{"compound": "alpha-aluminum fluoride", "space_group": "R-3c", "method": "r2SCAN", "Raman shift Δν̃ of the most intense peak [cm-1]": 188, "area percentage of the strongest Raman peak": 93, "scattering efficiency of the most intense Raman band [×10⁻⁹ per cm per sr]": 13, "Raman efficiency (total) [×10⁻⁹ per cm per sr]": 14, "⟨ε∞⟩": 1.93}
{"compound": "Bi(SeO3)Cl", "space_group": "P212121", "method": "r2SCAN", "Raman shift Δν̃ of the most intense peak [cm-1]": 194, "area percentage of the strongest Raman peak": 19, "scattering efficiency of the most intense Raman band [×10⁻⁹ per cm per sr]": 350, "Raman efficiency (total) [×10⁻⁹ per cm per sr]": 1900, "⟨ε∞⟩": 4.08}
{"compound": "tetragonal strontium hexafluoroarsenate", "space_group": "I-42d", "method": "r2SCAN", "Raman shift Δν̃ of the most intense peak [cm-1]": 653, "area percentage of the strongest Raman peak": 47, "scattering efficiency of the most intense Raman band [×10⁻⁹ per cm per sr]": 34, "Raman efficiency (total) [×10⁻⁹ per cm per sr]": 71, "⟨ε∞⟩": 1.76}
{"compound": "orthorhombic Rb₂TeSe₂", "space_group": "Cmc2₁", "method": "r2SCAN+rVV10 and r2SCAN", "Raman shift Δν̃ of the most intense peak [cm-1]": 195, "area percentage of the strongest Raman peak": 34, "scattering efficiency of the most intense Raman band [×10⁻⁹ per cm per sr]": 53000, "Raman efficiency (total) [×10⁻⁹ per cm per sr]": 160000, "⟨ε∞⟩": 6.40}
{"compound": "rhombohedral molybdenum trioxide", "space_group": "R3c", "method": "r2SCAN", "Raman shift Δν̃ of the most intense peak [cm-1]": 690, "area percentage of the strongest Raman peak": 27, "scattering efficiency of the most intense Raman band [×10⁻⁹ per cm per sr]": 4000, "Raman efficiency (total) [×10⁻⁹ per cm per sr]": 15000, "⟨ε∞⟩": 5.23, "measured": "MoO3 (Pnma): electronic permittivity 5.7"}
{"compound": "tetragonal ScGeNbO₆", "space_group": "P4₂nm", "method": "r2SCAN", "Raman shift Δν̃ of the most intense peak [cm-1]": 612, "area percentage of the strongest Raman peak": 17, "scattering efficiency of the most intense Raman band [×10⁻⁹ per cm per sr]": 160, "Raman efficiency (total) [×10⁻⁹ per cm per sr]": 950, "⟨ε∞⟩": 4.91}
{"compound": "rhombohedral BiSiTe₃", "space_group": "R-3", "method": "r2SCAN+rVV10 and r2SCAN", "Raman shift Δν̃ of the most intense peak [cm-1]": 110, "area percentage of the strongest Raman peak": 54, "scattering efficiency of the most intense Raman band [×10⁻⁹ per cm per sr]": 33000, "Raman efficiency (total) [×10⁻⁹ per cm per sr]": 62000, "⟨ε∞⟩": 13.13}
{"compound": "monoclinic Ga₄GeS₇", "space_group": "Pc", "method": "r2SCAN", "Raman shift Δν̃ of the most intense peak [cm-1]": 268, "area percentage of the strongest Raman peak": 18, "scattering efficiency of the most intense Raman band [×10⁻⁹ per cm per sr]": 490, "Raman efficiency (total) [×10⁻⁹ per cm per sr]": 2800, "⟨ε∞⟩": 5.47}
{"compound": "gamma-selenium dioxide", "space_group": "Pmc2₁", "method": "r2SCAN+rVV10 and r2SCAN", "Raman shift Δν̃ of the most intense peak [cm-1]": 891, "area percentage of the strongest Raman peak": 21, "scattering efficiency of the most intense Raman band [×10⁻⁹ per cm per sr]": 570, "Raman efficiency (total) [×10⁻⁹ per cm per sr]": 2700, "⟨ε∞⟩": 3.98}
{"compound": "orthorhombic Mg₂SiSe₄", "space_group": "Pnma", "method": "r2SCAN", "Raman shift Δν̃ of the most intense peak [cm-1]": 225, "area percentage of the strongest Raman peak": 29, "scattering efficiency of the most intense Raman band [×10⁻⁹ per cm per sr]": 490, "Raman efficiency (total) [×10⁻⁹ per cm per sr]": 1700, "⟨ε∞⟩": 5.48}
{"compound": "orthorhombic Zr₃WN₆", "space_group": "Cmc2₁", "method": "r2SCAN", "Raman shift Δν̃ of the most intense peak [cm-1]": 931, "area percentage of the strongest Raman peak": 19, "scattering efficiency of the most intense Raman band [×10⁻⁹ per cm per sr]": 1300, "Raman efficiency (total) [×10⁻⁹ per cm per sr]": 7200, "⟨ε∞⟩": 8.71}
{"compound": "trigonal Bi₄As₂S₃", "space_group": "P-3m1", "method": "r2SCAN+rVV10 and r2SCAN", "Raman shift Δν̃ of the most intense peak [cm-1]": 125, "area percentage of the strongest Raman peak": 50, "scattering efficiency of the most intense Raman band [×10⁻⁹ per cm per sr]": 210000, "Raman efficiency (total) [×10⁻⁹ per cm per sr]": 410000, "⟨ε∞⟩": 25.69}
{"compound": "pyrite-type platinum diphosphide", "space_group": "Pa-3", "method": "r2SCAN", "Raman shift Δν̃ of the most intense peak [cm-1]": 482, "area percentage of the strongest Raman peak": 57, "scattering efficiency of the most intense Raman band [×10⁻⁹ per cm per sr]": 12000, "Raman efficiency (total) [×10⁻⁹ per cm per sr]": 22000, "⟨ε∞⟩": 17.18}
{"compound": "orthorhombic BaGeOF₄", "space_group": "Pbcm", "method": "r2SCAN", "Raman shift Δν̃ of the most intense peak [cm-1]": 591, "area percentage of the strongest Raman peak": 27, "scattering efficiency of the most intense Raman band [×10⁻⁹ per cm per sr]": 31, "Raman efficiency (total) [×10⁻⁹ per cm per sr]": 120, "⟨ε∞⟩": 2.55}
{"compound": "As2Se2S", "space_group": "C2/m", "method": "r2SCAN+rVV10 and r2SCAN", "Raman shift Δν̃ of the most intense peak [cm-1]": 164, "area percentage of the strongest Raman peak": 21, "scattering efficiency of the most intense Raman band [×10⁻⁹ per cm per sr]": 50000, "Raman efficiency (total) [×10⁻⁹ per cm per sr]": 240000, "⟨ε∞⟩": 13.91}
{"compound": "MgBeS2", "space_group": "I-42d", "method": "r2SCAN", "Raman shift Δν̃ of the most intense peak [cm-1]": 301, "area percentage of the strongest Raman peak": 53, "scattering efficiency of the most intense Raman band [×10⁻⁹ per cm per sr]": 71, "Raman efficiency (total) [×10⁻⁹ per cm per sr]": 130, "⟨ε∞⟩": 4.36}
{"compound": "epsilon-bismuth oxide", "method": "r2SCAN", "Raman shift Δν̃ of the most intense peak [cm-1]": 280, "area percentage of the strongest Raman peak": 28, "scattering efficiency of the most intense Raman band [×10⁻⁹ per cm per sr]": 780, "Raman efficiency (total) [×10⁻⁹ per cm per sr]": 2800, "⟨ε∞⟩": 5.13}
{"compound": "half-Heusler VCoSn", "method": "r2SCAN", "Raman shift Δν̃ of the most intense peak [cm-1]": 227, "area percentage of the strongest Raman peak": 86, "scattering efficiency of the most intense Raman band [×10⁻⁹ per cm per sr]": 26000, "Raman efficiency (total) [×10⁻⁹ per cm per sr]": 31000, "⟨ε∞⟩": 27.53}
{"compound": "tetragonal germanium dioxide", "space_group": "I-4m2", "method": "r2SCAN", "Raman shift Δν̃ of the most intense peak [cm-1]": 436, "area percentage of the strongest Raman peak": 62, "scattering efficiency of the most intense Raman band [×10⁻⁹ per cm per sr]": 170, "Raman efficiency (total) [×10⁻⁹ per cm per sr]": 280, "⟨ε∞⟩": 2.50, "measured": "GeO2 (P42/mnm): electronic permittivity 4.4 (along c)"}
{"compound": "triclinic Bi₁₄WO₂₄", "space_group": "P1", "method": "r2SCAN", "Raman shift Δν̃ of the most intense peak [cm-1]": 143, "area percentage of the strongest Raman peak": 30, "scattering efficiency of the most intense Raman band [×10⁻⁹ per cm per sr]": 1300, "Raman efficiency (total) [×10⁻⁹ per cm per sr]": 4300, "⟨ε∞⟩": 5.13}
{"compound": "orthorhombic strontium hafnate", "space_group": "Pnma", "method": "r2SCAN", "Raman shift Δν̃ of the most intense peak [cm-1]": 420, "area percentage of the strongest Raman peak": 16, "scattering efficiency of the most intense Raman band [×10⁻⁹ per cm per sr]": 20, "Raman efficiency (total) [×10⁻⁹ per cm per sr]": 120, "⟨ε∞⟩": 4.08}
{"compound": "monoclinic Tl₄SiS₄", "space_group": "Cc", "method": "r2SCAN+rVV10 and r2SCAN", "Raman shift Δν̃ of the most intense peak [cm-1]": 69, "area percentage of the strongest Raman peak": 17, "scattering efficiency of the most intense Raman band [×10⁻⁹ per cm per sr]": 1300, "Raman efficiency (total) [×10⁻⁹ per cm per sr]": 7300, "⟨ε∞⟩": 7.24}
{"compound": "orthorhombic Ca₂TaWN₅", "space_group": "Cmc2₁", "method": "r2SCAN", "Raman shift Δν̃ of the most intense peak [cm-1]": 79, "area percentage of the strongest Raman peak": 18, "scattering efficiency of the most intense Raman band [×10⁻⁹ per cm per sr]": 2600, "Raman efficiency (total) [×10⁻⁹ per cm per sr]": 14000, "⟨ε∞⟩": 6.96}
{"compound": "rhombohedral BaMg₃(CO₃)₄", "space_group": "R32", "method": "r2SCAN", "Raman shift Δν̃ of the most intense peak [cm-1]": 1120, "area percentage of the strongest Raman peak": 31, "scattering efficiency of the most intense Raman band [×10⁻⁹ per cm per sr]": 32, "Raman efficiency (total) [×10⁻⁹ per cm per sr]": 100, "⟨ε∞⟩": 2.68}